Computed values

Compound, Symmetry, Case, Method, Theoretical E_gap [eV], observed
AuK₅PSb, "P6₃mc, no. 186", -, HSE06@PBE, 1.38, -
Sn2S3Se, P3m1, "+1% biaxial strain in the (0001) plane, other dimensions held", PBE0@PBE, 2.08, -
ordered Mg₀.₅Zn₀.₅O, "Cm, no. 8", at 2 GPa, DFT (PBEsol), 1.91, "Mg0.5Zn0.5O (alloy, P63mc): band gap = 4.5 eV (film)"
OsCa₂H₆, "Fm3̄m, no. 225", "(110) biaxial strain, ε = -1%", DFT (r2SCAN), 3.08, -
MoP, P-6m2, -3% biaxial strain in the (10-10) plane, DFT (r2SCAN), 0.00, "unstrained MoP (P-6m2): band gap = 0 eV (a metal, no gap)"
paraelectric SbSI, Pnma, -, HSE06@PBE, 2.30, "optical gap = 1.95 eV (paraelectric, 300 K, optical absorption edge)"
lead dibromide, "P6₃mc, no. 186", -, hybrid DFT (HSE06), 3.41, "PbBr2 (Pnma): optical gap = 3.97 eV (8 K, polarized reflectance)"
ReNBr, "P6̄m2, no. 187", -, hybrid DFT (HSE06), 0.00, -
alpha-caesium chloride, "Pm3̄m, no. 221", at 1.5 GPa, HSE06@PBE, 6.54, CsCl (Pm-3m) at ambient pressure: band gap = 8.3 eV
InV₂C, "P6₃/mmc, no. 194", "(0001) biaxial strain, ε = -1.5%", DFT (PBEsol), 0.00, -
SnIn₃Ag₃Sb, "Pmm2, no. 25", uniaxially strained by +1.2% along [010], DFT (r2SCAN), 0.00, -
HfSi2CGe2, P3m1, -, DFT (r2SCAN), 0.00, -